Task: estimate the r2SCAN meta-GGA result for trigonal ordered HgS0.5Te0.5 (P3m1) ((0001)-plane biaxial strain: +2%).
Answer: E_strain 5.612 meV per atom and direction-averaged in-plane stress σ_ip (positive for tension) 1.454 GPa

Q: What does DFT (PBEsol) give for Ta2W2Mo (Fmm2) (-0.8% uniaxial strain along [001])?
A: The N(E) within ~0.2 eV of E_F is 0.547 states/eV per atom, the E_strain is 1.002 meV per atom and the σ_uniaxial (tensile > 0) is -2.301 GPa.

Q: What does PET-OMat-S (machine-learned potential) give for TaNbC2 (P-6)?
A: The cell volume per atom is 12.3 Å3/atom.

Task: estimate the DFT (PBE) result for monoclinic ordered Mg0.75Zn0.25O (P2/m).
Answer: Debye temperature derived from elastic moduli 742.0 K

Q: What does PBE+U give for CoCr2O5 (P21)?
A: The formation energy per atom is -1.74 eV atom⁻¹.

Q: What does r2SCAN meta-GGA give for hexagonal NbSeS (P-6m2) (remark: doubtful)?
A: The N(E) within ~0.4 eV of E_F is 0.676 states/eV per atom.

Task: estimate the MACE-MPA-0 (machine-learned potential) result for VO2(R) ((001)-plane biaxial strain: -2%) (remark: doubtful: it relaxed to a cell whose proportions differ from the given one's by over 8%).
Answer: cell volume per atom 10.1 Å3/atom
As measured, unstrained VO2 (P42/mnm) has a volume of 9.77 Å³/atom (diffraction).

Q: What does MACE-MPA-0 (machine-learned potential) give for FeAl2B6 (C2/m)?
A: The incompressibility is 245 GPa.

Q: What does PBEsol0 give for CuPt-ordered Ga0.5Al0.5As (-1.5% axial strain in the [0001] direction) (remark: doubtful: the k-mesh, or the interpolation on it, may be too coarse)?
A: The calculated band-gap energy is 2.13 eV.

Task: estimate the DFT (PBE) result for monoclinic CuCrO2 (C2/m) (remark: doubtful).
Answer: m_h* (harmonic average over directions) 1.873 mₑ

Q: What does HSEsol give for cubic BiCl3 (Pm-3m) ((001)-plane biaxial strain: -2%)?
A: The calculated lowest direct bandgap is 1.242 eV.

Task: estimate the DFT-LDA result for Sn5S2Se3 (R-3m).
Answer: cell volume per atom 25.2 Å3/atom